Formula	Symmetry	Case	experiment	Method	Remark	Result
Sc2InN3	I4/mmm	C substituting for N (next to 4 In and 2 Sc), 1 in 15	-	DFT-PBE	-	calculated max. energy gap near EF 0.258 eV; calculated energy separation between the highest filled and lowest empty states 0.000 eV
SnSb2Te4	R-3m, no. 166	neutral interstitial O, supercell size: 28 atoms	-	HSE06@PBE	-	calculated max. energy gap near EF 0.512 eV; calculated energy separation between the highest filled and lowest empty states 0.512 eV
ordered Si0.5Ge0.5	C2/m, no. 12	neutral Ge-on-Si antisite defect (site 1 of 3), supercell size: 36 atoms	Si0.5Ge0.5 (alloy, amorphous): optical gap 1.43 eV (film, hydrogenated a-Si,Ge:H, about 50 at.% Ge, magnetron sputtered, Tauc plot)	GFN1-xTB (tight binding)	-	calculated max. energy gap near EF 0.339 eV; calculated energy separation between the highest filled and lowest empty states 0.339 eV
MgSbF5	P21/c	Ag substituting for Mg, 1 in 4	-	HSE06@PBE	-	calculated max. energy gap near EF 3.761 eV; calculated energy separation between the highest filled and lowest empty states 1.508 eV; total magnetic moment per cell 1 μB; largest local spin magnetic moment μ_spin 0.534 μB
In2GeSiO7	Cm, no. 8	neutral vacant O site (site 2 of 5), supercell size: 33 atoms	-	HSE06@PBE	-	calculated max. energy gap near EF 3.113 eV; calculated energy separation between the highest filled and lowest empty states 3.113 eV
Ge3Si3N8	Pm	-	-	vdW-DF	-	calculated max. energy gap near EF 3.594 eV; calculated energy separation between the highest filled and lowest empty states 3.594 eV
rutile MnF2	P42/mnm	neutral H interstitial, 24-atom cell	undoped MnF2 (rutile, P42/mnm): band gap 9.0 eV	PBE0	doubtful: the cell's symmetry or starting geometry may have kept it from a lower structure	calculated max. energy gap near EF 4.119 eV; calculated energy separation between the highest filled and lowest empty states 0.000 eV; total magnetic moment per cell 0.250 μB
Zn3Al2SnO8	Cm, no. 8	Si on the Al site (site 2 of 2), on 1 of 4 sublattice sites	-	AM05+U	-	calculated max. energy gap near EF 2.090 eV; calculated energy separation between the highest filled and lowest empty states 0.000 eV
MgZn5Se6	Pmm2	neutral Zn vacancy (site 2 of 3), 24-atom cell	-	DFT (LDA)	-	calculated max. energy gap near EF 1.180 eV; calculated energy separation between the highest filled and lowest empty states 0.000 eV
ZnSe	I-4m2	neutral H interstitial, under +1.2% of biaxial strain in the (001) plane, 32-atom cell	undoped ZnSe (F-43m): band gap 2.8 eV (bulk)	r2SCAN+D3(BJ)	-	calculated max. energy gap near EF 1.361 eV; calculated energy separation between the highest filled and lowest empty states 0.125 eV
ordered In0.5Al0.5Sb0.25P0.25As0.5	Pm, no. 6	-	-	DFT-r2SCAN	-	calculated max. energy gap near EF 0.599 eV; calculated energy separation between the highest filled and lowest empty states 0.599 eV
ordered W0.5Mo0.5SSe	Cm, no. 8	neutral W-on-Mo antisite defect (next to 5 S and 1 Se), supercell size: 24 atoms	W0.5Mo0.5SSe (alloy, P63/mmc): optical gap 1.74 eV (nanostructure, UV-Vis absorbance)	GFN1-xTB (tight binding)	-	calculated max. energy gap near EF 0.979 eV; calculated energy separation between the highest filled and lowest empty states 0.979 eV